When MnLi2F5 (C2/c) (-1% uniaxial strain along [010]) is calculated with DFT (PBEsol) (remark: not the ground state), the largest local magnetic moment (spin contribution) is 3.147 μ_B, the energy relative to the unstrained structure is 0.236 meV atom⁻¹ and the applied uniaxial stress (σ > 0 for tension) is -0.701 GPa. When BaCaMg2O4 (P4/mmm) is calculated with MACE-MPA-0 (machine-learned potential), the shear modulus (VRH average) is 36.62 GPa, the polycrystalline Young's modulus (Hill) is 96.45 GPa, the single-crystal elastic constant C11 is 197.4 GPa, the single-crystal elastic constant C12 is 104.1 GPa, the single-crystal elastic constant C13 is 23.90 GPa and the single-crystal elastic constant C33 is 134.2 GPa. When LaCsNF (R3m) (+3% uniaxial strain along [11-20]) is calculated with HSE06@PBE, the calculated E_g^dir is 2.379 eV. When AlGaSb2 (R3m) is calculated with DFT (PBE), the single-crystal elastic constant C33 is 95.86 GPa, the single-crystal elastic constant C44 is 25.45 GPa, the Hill-averaged Poisson ratio is 0.245, the empirically estimated Vickers hardness is 4.361 GPa, the polycrystalline longitudinal sound velocity is 4.273 km/s and the shear sound speed (polycrystalline) is 2.482 km/s. Experimentally, Al0.5Ga0.5Sb (alloy, F-43m) has a Knoop hardness of 335 kgf/mm² (polycrystal). When SnMg4GeSi2N8 (P1) is calculated with PET-OMAD-S (machine-learned potential), the K_0 is 153 GPa. When Cu2ZnSnS4 (I-4) (+1.6% biaxial strain in the (001) plane) is calculated with DFT (PBE) (remark: doubtful: the gap is so narrow that the bands may be crossed or inverted), the calculated band gap is 0.1 eV. We ran DFT (PBE) on LiI (P63/mmc) (remark: without LO-TO splitting) and found that its highest optical phonon frequency at Γ is 323 cm⁻¹. Experimentally, LiI (Fm-3m) has a highest zone-centre phonon of 144 cm⁻¹ (film, far-infrared transmission). When SnMg2SiN4 (I-4) (at 8 GPa) is calculated with GW (G0W0@PBE), the calculated band gap is 3.8 eV.